{"formula": "LiVCoGe (lithium vanadium cobalt germanide)", "sg": "F-43m", "xc": "PBE", "volume [Å3/atom]": 11.9}
{"formula": "δ-Ni3Nb", "xc": "r2SCAN", "rigidity modulus [GPa]": 84, "Young's modulus [GPa]": 225}
{"formula": "ScCuC (scandium copper carbide)", "sg": "F-43m", "xc": "r2SCAN", "rigidity modulus [GPa]": 70, "Young's modulus [GPa]": 183}
{"formula": "Cu5Ti2I13", "sg": "P1", "xc": "r2SCAN+rVV10", "D_calc [g cm⁻³]": 5.54, "E_hull (compound itself excluded from the hull) [meV atom⁻¹]": 32, "cohesive energy of the solid [eV atom⁻¹]": 2.96}
{"formula": "KYS2 (potassium yttrium sulfide)", "sg": "P63mc", "xc": "HSE06", "volume [Å3/atom]": 26.1, "lab value": "KYS2 (R-3m): volume = 25.54 Å³/atom (293 K, diffraction)"}
{"formula": "LuB3O6", "sg": "Pca21", "xc": "r2SCAN", "volume [Å3/atom]": 8.3}
{"formula": "MgCaRb3SbO6", "sg": "C2", "xc": "r2SCAN", "calculated E_gap [eV]": 3.54}
{"formula": "MnV2O6H3", "sg": "P1", "xc": "r2SCAN+U+rVV10", "remark": "the magnetic order is undecided", "net spin moment [μB per atom]": 0.67}
{"formula": "MgTaO4H", "sg": "Pm", "xc": "r2SCAN", "enthalpy of formation [eV atom⁻¹]": -2.65}
{"formula": "LiBi3O4I2", "sg": "Cmcm", "xc": "r2SCAN+D4", "net spin moment [μB per atom]": 0.00}
{"formula": "MoSBr", "sg": "F-43m", "xc": "optB86b-vdW", "enthalpy of formation [eV atom⁻¹]": -0.83}
{"formula": "delafossite FeAgO2", "sg": "R-3m", "xc": "r2SCAN", "volume [Å3/atom]": 12.4, "lab value": "volume = 12.39 Å³/atom (diffraction)"}